First-principles data

formula & space group & case & theory & remark & volume [Å³/atom] & expt. \\
\hline
rhombohedral YScIn2N4 & No. 160 & under biaxial strain of +3% in the (0001) plane & DFT-r2SCAN & - & 13.4 & - \\
orthorhombic VW2Si6 & No. 71 & - & DFT-r2SCAN & - & 13.2 & - \\
trigonal W2V2S5Te3 & No. 156 & - & r2SCAN+D3(BJ) & - & 20.3 & - \\
Mg4CdHgCu2Se8 & Pm & - & PET-MAD-S 1.6 (machine-learned potential) & - & 25.4 & - \\
hexagonal ScTiZr6 & No. 187 & - & DFT-PBEsol & - & 21.7 & - \\
monoclinic C6H11Cl3O2 & No. 14 & pressure: 1 GPa & rVV10 & - & 9.4 & C6H11Cl3O2 (P21/c) at ambient pressure: volume 10.42 Å³/atom (223 K, diffraction) \\
tetragonal Au4Ge & No. 125 & - & DFT-PBEsol & - & 18.1 & - \\
orthorhombic MgZn3STe3 & No. 38 & ε_[100] = -1%, uniaxial & DFT-PBEsol & - & 26.7 & - \\
rhombohedral V6Ru7 & No. 166 & ε_[0001] = -0.75%, uniaxial & PET-OMat-S (machine-learned potential) & - & 13.6 & - \\
monoclinic Cu8Al3 & No. 12 & - & DFT-PBEsol & - & 12.1 & - \\
orthorhombic IrCuO4 & No. 65 & - & HISS & doubtful & 9.9 & - \\
tetragonal NiTe & No. 87 & - & DFT-PBEsol & - & 19.4 & NiTe (P63/mmc): volume 18.45 Å³/atom (diffraction) \\
hexagonal La2Cu2PbSn & No. 187 & under biaxial strain of -0.8% in the (0001) plane & PET-OMAD-S (machine-learned potential) & - & 24.0 & - \\
trigonal Zn3Al3Si2TaO14 & No. 150 & - & DFT-HSE06 & - & 10.7 & - \\
monoclinic Pd2Cu2Sn & No. 12 & under biaxial strain of +1% in the (001) plane & DFT-r2SCAN & - & 14.8 & - \\
orthorhombic BaPd2Cd & No. 59 & - & DFT-r2SCAN & - & 25.6 & - \\